DFT results

K₂Se₃ [Cmc2₁, #36] | LDA | V/N 27.0 Å³/atom; vs lab value: volume = 30.89 Å³/atom (diffraction)
NaO2 [Pnnm], (010) surface, 13.9 Å film | revPBE (remark: doubtful: it includes the strain energy of another functional's geometry) | surface formation energy 0.22 J/m^2
MoWO₆ [Pmn2₁, #31], 2D sheet, 1 ML | vdW-DF2 (remark: doubtful) | valence band maximum below the vacuum level 8.29 eV
TaHfS₂Te₂ [P2/m, #10], 2D sheet, layer count 2 | LDA | DOS within ~0.2 eV of EF 0.512 states/eV per atom
WHfN₂O₂ [C2/m, #12] | PBEsol | V/N 13.6 Å³/atom
In2Al3SbAs4 [P1] | PBE | calculated highest occupied to lowest unoccupied eigenvalue gap 0.074 eV
CuBiSeO(100) surface [P4/nmm, #129], film 3.9 angstroms in thickness | LDA | EA 3.77 eV
C54 TiSi2 [Fddd], (001) surface, 8.6 Å film | PET-MAD-S 1.6 (machine-learned potential) | surface formation energy 1.95 J/m^2
YSbO₄ [P2/c, #13] | PW91 | V/N 13.0 Å³/atom
CuAg2TaS2Te2 [Cmm2] | r²SCAN (remark: doubtful: it includes the strain energy of another functional's geometry) | mixing enthalpy with respect to Cmm2 Cu₃TaS₂Te₂ and Cmm2 Ag₃TaS₂Te₂ -10.51 meV per atom
Cd2AlCr3S8 [R-3m] | r2SCAN+rVV10 | V/N 19.2 Å³/atom
In2Ga2AlP2As3 [Cm] | LDA (remark: doubtful: it includes the strain energy of another functional's geometry) | E_f -0.31 eV per atom
orthorhombic TaLaO₄(010) surface, film 7.5 angstroms in thickness | PBE | surface formation energy 0.64 J/m^2
SnMn₃(0001) surface [P6₃/mmc, #194], film 8.5 angstroms in thickness | PBEsol | work function 4.51 eV
Mo₄S₃TeSe₄ [Pm, #6] | rev-vdW-DF2 | V/N 20.1 Å³/atom
TlAgTiMg, (110) thin film, thickness ~10 Å, Ga replacing the outermost Tl atoms | PBE | spin polarization near EF 16.83 % | maximum spin magnetic moment on a single atom 0.689 Bohr magnetons
InBiSb₂Te₆ [Cm, #8], 2D sheet, 1 ML | r2SCAN+rVV10 (remark: doubtful) | valence band maximum below the vacuum level 5.10 eV
Hf4TeSe6S [P3m1] | r2SCAN+rVV10 | V/N 25.8 Å³/atom
ZnMgO₂(010) surface [Pmc2₁, #26], film 5.6 angstroms in thickness | rigid-ion Morse (force field) | surface formation energy 1.21 J/m^2
antifluorite SnMg₂(110) surface, film 7.1 angstroms in thickness | r²SCAN (remark: doubtful: it includes the strain energy of another functional's geometry) | surface formation energy 0.73 J/m^2
SnCu₃ [P6₃/mmc, #194] | SevenNet-l3i5 (machine-learned potential) | V/N 14.5 Å³/atom; vs lab value: SnCu3 (Cmcm): volume = 14.28 Å³/atom (293 K, diffraction)
K₂ClI(112̄0) surface [R3̄m, #166], film 11.4 angstroms in thickness | LDA | calculated band-gap energy 3.61 eV
SnSi4C3Ge2 [P3m1], neutral Si-on-Ge antisite (3-fold site), 30-atom cell | LDA | DOS within ~0.4 eV of EF 0.136 states/eV per atom
monoclinic HfO2 [P21/c], (010) surface, 10.3 Å film | PBE (remark: doubtful: it includes the strain energy of another functional's geometry) | surface formation energy 2.57 J/m^2
Ti2MoAl [Fm-3m], (110) surface, 6.7 Å film | PBE | work function 4.48 eV
HfZrGe2O8 [I-4m2] | PBE | E_f -2.52 eV per atom
Al₃P₂As(100) surface [Pmn2₁, #31], film 3.9 angstroms in thickness | HSE06@PBE | EA 3.42 eV
Mg3H2Cl4 [I4/mmm], (100) surface, 3.6 Å film | PBEsol | EA 3.10 eV
CrBiO₃ [R32, #155] | PBE | direction-averaged hole mass mh (harmonic mean) 0.770 m_e | maximum spin magnetic moment on a single atom 2.839 Bohr magnetons; vs lab value: CrBiO3 (monoclinic distorted perovskite, C2/c): ordered moment = 2.55 μB (powder, for Cr, neutron diffraction)
TiAl2 [Cmmm], (010) surface, 12.2 Å film | PBEsol | DOS within ~0.2 eV of EF 0.485 states/eV per atom
B₂TaNbO₈ [I4̄m2, #119] | MACE-MPA-0+D3(BJ) (machine-learned potential) | E_f -2.80 eV per atom
NaRbH₂ [P4/mmm, #123] | RPBE | calculated largest spacing between adjacent energy levels near the Fermi level 2.227 eV | calculated highest occupied to lowest unoccupied eigenvalue gap 2.227 eV